According to r²SCAN, lithium hexafluorosilicate in P312 has a wavenumber of the most intense Raman band in the region above 50 cm⁻¹ of 653 cm⁻¹, a dS/dΩ of the strongest Raman line with ω > 50 cm⁻¹ of 16.6 10⁻⁹ per cm and steradian, a total Raman dS/dΩ (non-LO modes with ω > 50 cm⁻¹) of 22.2 10⁻⁹ per cm and steradian, an area of the strongest Raman peak normalized to the total area above 50 cm⁻¹ (LO phonons omitted) of 75 % and an ω_max(Γ) without LO-TO splitting of 721 cm⁻¹.
At the r²SCAN level, TlSnAs in P3m1 shows a heat of formation of -0.07 eV atom⁻¹.
According to r2SCAN+rVV10, Nb2PN in P-6m2 has a net magnetic moment μ of 0.00 μB/atom.
According to r²SCAN, Rb3LuGe3O9 in P1 (remark: without LO-TO splitting) has a highest Γ-point phonon frequency of 832 cm⁻¹.
According to r²SCAN, NaCa4Ta3S12 in P21/c has a heat of formation of -1.64 eV atom⁻¹.
At the r²SCAN level, Au2SO3 in R-3 shows a heat of formation of -0.50 eV atom⁻¹.
When Bi2O2(TeO3) (Aem2) is measured, the highest zone-centre phonon is 762 cm⁻¹ (nanostructure, 20 nm, Raman). According to r2SCAN+rVV10, Bi2O2(TeO3) in Cm (remark: without LO-TO splitting) has a highest Γ-point phonon frequency of 766 cm⁻¹.
According to r²SCAN, Na5Sn2 in R-3m has a ρ of 3.11 g/cc, an energy relative to the most stable decomposition products of -1 meV per atom, an atomization energy per atom of 1.94 eV atom⁻¹ and a total DOS at the Fermi energy of 0.25 per eV per atom.
According to HSE, K2TeSe2 in Immm has a calculated Eg of 1.16 eV.
At the r2SCAN+rVV10 level, Ba2AsI in R-3m shows a m*_DOS,e of 1.08 m_e, a m*e along the lightest axis of 0.44 m_e, a m*e along the heaviest axis of 0.45 m_e, a vertical energy gap from the conduction band edge to the next band up of 2.04 eV, a density of states effective mass of holes mdh of 8.42 m_e and a minimum eigenvalue of the hole effective-mass tensor of 3.09 m_e.
At the r2SCAN+rVV10 level, Pt2Ge in I4/mmm shows a heat of formation of -0.41 eV atom⁻¹.
At the r²SCAN level, CaHgGa in P-6m2 shows a solar absorptivity of a planar surface of 34 %, a −ε′/ε″ (633 nm) of 0.32, an optical reflectivity at a wavelength of 633 nm of 74 % and a visible light transmittance of a film 10 nm thick of 26 %.
According to r²SCAN, Y3Ni2Ru4Sn5 in Immm has a transport spin polarisation Pt (negative for minority spin) of 0.0 %, a minimum plasma frequency over all directions of 2.47 eV, a maximum plasma frequency over all directions of 2.71 eV, a ρλ of 21.8 10⁻¹⁶ Ω m², a ρ0λ along the optimal transport axis of 18.7 10⁻¹⁶ Ω m² and a ρλ figure of merit along the least favorable axis of 24.4 10⁻¹⁶ Ω m².
At the r²SCAN level, LiSr2CuH6 in I4/mmm shows a heat of formation of -0.48 eV atom⁻¹.
According to r²SCAN, Li3IrAl2 in R3m has an ω_max(Γ) without LO-TO splitting of 508 cm⁻¹, a wavenumber of the softest optical phonon of 63 cm⁻¹ and a root mean square phonon frequency ω_rms of 294 cm⁻¹.
At the r2SCAN+rVV10 level, IBrCl in P21/c shows an I EFG Vzz of 184.68 10²¹ V/m², an iodine quadrupole asymmetry parameter of 0.08 and a highest ν_NQR(¹²⁷I) of 920.6 MHz.
At the GGA-PBEsol level, ScPdH in P4/nmm shows a net magnetic moment μ of 0.00 μB/atom.
According to r2SCAN, harmonic, ordered Mg0.8Hg0.2O in R-3m has a lowest optical phonon frequency ω_opt(Γ) in r2SCAN (< 0 if imaginary) of 82 cm⁻¹, a r2SCAN maximum zone-center phonon frequency without the nonanalytic correction of 752 cm⁻¹, a lowest cell-doubling phonon frequency (r2SCAN, negative if imaginary) of 8 cm⁻¹, a r2SCAN most negative phonon frequency (0 if no imaginary modes) of 0 cm⁻¹, a highest phonon frequency calculated with r2SCAN of 767 cm⁻¹ and an average phonon frequency ⟨ω⟩ calculated with r2SCAN of 365 cm⁻¹.
Experiment gives SnO2 (P42/mnm) a size of the birefringence of 0.1 (cassiterite, single crystal, natural gem) and a refractive index of 2 (rutile, approximate). At the r2SCAN, of the electrons alone level, tetragonal rutile tin dioxide shows an optical birefringence of 0.086 and a real part of the refractive index of 2.022.
According to PBEsol, with the gap widened to HSE06's, KMgP in P4/nmm (carriers: electrons) has an ion-clamped dielectric constant (Eg increased to the HSE06 value) of 5.4 and a static dielectric constant ε0 with a scissor correction to the HSE06 gap of 10.6.
At the r2SCAN+rVV10 level, cubic perovskite KPaO3 (remark: without LO-TO splitting) shows a highest Γ-point phonon frequency of 455 cm⁻¹.
According to r²SCAN, CaYPdH5 in I4mm has a heat of formation of -0.63 eV atom⁻¹.
According to HSE, alpha-bismuth triborate has a heat of formation of -2.21 eV atom⁻¹.
According to r2SCAN+rVV10, Ba(OH)Cl in P63mc (remark: without LO-TO splitting) has a highest Γ-point phonon frequency of 3757 cm⁻¹.